Simulation summary

MS2 predicts that ZnPtP2 (R3m, no. 160) has a calculated band gap of 0.0 eV. DFT (PBEsol) predicts that ordered Mg0.2Hg0.8S (I-4m2, no. 119) (on the lattice of CdHg4S5) has a shear modulus (Hill average) of 16.86 GPa, a Young's modulus (Hill average) of 45.84 GPa, an elastic constant C11 of 83.57 GPa, an elastic constant C12 of 32.72 GPa, an elastic constant C13 of 47.95 GPa and an elastic constant C33 of 65.14 GPa. SevenNet-l3i5 (machine-learned potential) predicts that AlPb2BiO6 (Fm-3m, no. 225) has a volume of 13 Å³ per atom. DFT (PBEsol) gives CaMnBi2 (P4/nmm, no. 129) (+1.5% shear strain between [110] and [001]) (remark: not the ground state) a density of states within about 0.2 eV of the Fermi level of 0.680 states/eV per atom, a spin polarisation near the Fermi level of -18.25 % and a largest spin moment on one atom of 3.653 μB. In the lab, CaMnBi2 (P4/nmm) shows an ordered moment of 3.73 μB (for Mn, at 10 K, by neutron diffraction, on a powder). DFT (PBEsol) predicts that alpha-aluminum phosphate (+3% uniaxial strain along [11-20], other dimensions held) has a mean distance to the nearest neighbour of 1.570 Å, a shortest distance from O to its first shell of neighbours of 1.534 Å and a longest distance from O to its first shell of neighbours of 1.536 Å. DFT (PBE) predicts that an isolated sheet of tungsten dioxide (remark: without LO-TO splitting) has a highest zone-center phonon of 700 cm⁻¹. DFT (PBEsol) gives InNO4 (P3121, no. 152) a calculated smallest direct gap of 2.092 eV. PBE+rVV10L gives fcc gold a volume of 18 Å³ per atom. In experiments on Au (Fm-3m), the volume is 16.88 Å³/atom (293 K, diffraction). DFT-LDA gives fluorite-type cobalt disilicide (Fm-3m, no. 225) (at 10 GPa) (remark: without LO-TO splitting) a highest zone-center phonon of 379 cm⁻¹. PBE0 gives Ge3Si3N8 (Pm) (at 4 GPa) a calculated smallest direct gap of 5.838 eV. DFT (PBE) gives tetragonal Be12Ti (+2.25% biaxial strain in the (100) plane, other dimensions held) a mean distance to the nearest neighbour of 2.195 Å, a shortest distance from Ti to its first shell of neighbours of 2.559 Å and a longest distance from Ti to its first shell of neighbours of 2.825 Å. SevenNet-l3i5 (machine-learned potential) gives 10H-silicon carbide (P3m1, no. 156) (+1.2% biaxial strain in the (0001) plane) an energy relative to the unstrained cell of 4.607 meV/atom and a mean in-plane stress, positive in tension of 5.784 GPa. MACE-MPA-0 (machine-learned potential) predicts that InGaNAs (Pmm2, no. 25) (remark: doubtful: it relaxed to a cell whose proportions differ from the given one's by over 8%) has a bulk modulus of 75 GPa. DFT (PBE) predicts that ordered Sr0.5Ca0.5FeO3 (P4/mmm, no. 123) has a formation energy of -2.0 eV per atom. DFT-LDA gives HfRu3 (Pm-3m) a density of states within about 0.2 eV of the Fermi level of 1.173 states/eV per atom, a mean Fermi velocity of 4.350 10⁵ m/s and a largest spin moment on one atom of 0.000 μB. HSE06@PBE predicts that silicon disulfide (C2, no. 5) has a calculated smallest direct gap of 3.545 eV.